How well do first-principles methods describe C8H20Cl4Se2Sn (P21/c)?

Volume: calculated: rVV10 11.67 Å³/atom; PET-OMAD-S+D3(BJ) (machine-learned potential) 11.06 Å³/atom; r²SCAN+D3(BJ)-ATM 11.79 Å³/atom; r²SCAN+D3(BJ) 11.65 Å³/atom | lab: 11.92 Å³/atom (120 K, diffraction)